Simulation summary

## Sb2SeTe2 (space group R3m), V_Te^{0} center (3-fold site), 35-atom cell, from the pure elements
PBEsol+D3(BJ) results
remark: doubtful: it includes the strain energy of another functional's geometry
ΔEf: 1.87 eV

## CdZnCl4 (space group P2/m), sheet, 1 layer
LDA results
conduction band minimum below the vacuum level: 4.30 eV

## ordered In0.5Al0.5N(11-20) surface (space group P3m1), 6.6 Å film
PBE+D4 results
VBM depth below vacuum: 5.46 eV

## SeZn(110) surface, 12.0 Å film
PBEsol results
conduction band minimum below the vacuum level: 3.95 eV
lab value: electron affinity = 4.12 eV ((110) face, photoemission ionisation energy minus band gap)